HSEsol gives Cd substituting for Ga (site 3 of 6) in a sheet of Ga6SeS5 (1 in 18) a computed widest DOS gap near the Fermi level EF of 2.194 eV, a computed gap between the highest occupied and lowest unoccupied levels of 0.811 eV and a maximum site-projected spin moment of 0.176 μB.
DFT-r2SCAN predicts that monoclinic yttrium scandium indium nitride YSc2InN4 (space group P2/m) has a cell volume per atom of 13 Å³/atom.
revTPSS gives trigonal manganese titanium phosphide MnTiP2 (space group P-3m1) a magnetic moment of 0.7 μB per atom.
DFT-PBEsol gives tetragonal platinum palladium silicide PtPdSi(100) surface (space group I-4m2) (10.1 Å thick film) a surface energy σ of 1.5 J m-2.
DFT-PBEsol predicts that AuCu I has an electronic DOS in a window of about ±0.2 eV centered on the Fermi energy of 0.298 states/eV per atom and a mean Fermi speed of 9.281 10⁵ m/s.
EAM (force field) gives cubic iron (Fe) (space group Fm-3m) a cell volume per atom of 12 Å³/atom. When Fe (Fm-3m) is measured, the volume is 11.58 Å³/atom (diffraction).
DFT-PBEsol predicts that a (001) film of CaAg (about 14 Å thick, with Ga for the outermost Ag) has a workfunction of 3.2 eV.
DFT-PBEsol gives the (11-20) surface of InAlSb2 (space group P3m1) (6.7 Å film) an ionization potential of 5.0 eV.
HSE06@PBE gives orthorhombic ordered LiTa0.5Nb0.5O3 (space group Amm2) a computed Eg (direct) of 5.401 eV.
DFT-PBE gives monoclinic potassium silver selenide KAg3Se2 (space group C2/m) a cell volume per atom of 25 Å³/atom. Experimentally, KAg3Se2 (C2/m) has a volume of 23.98 Å³/atom (diffraction).
DFT-r2SCAN predicts that ScGa3O6 (space group P1) has a computed band-gap energy of 3.6 eV.
PET-OMat-S (machine-learned potential) gives the (111) surface of cubic nickel (Ni) (space group Fm-3m) (6.1 Å thick film) a surface energy σ of 2.1 J m-2. In the lab, Ni (Fm-3m) shows a mean surface energy of 2.28 J/m².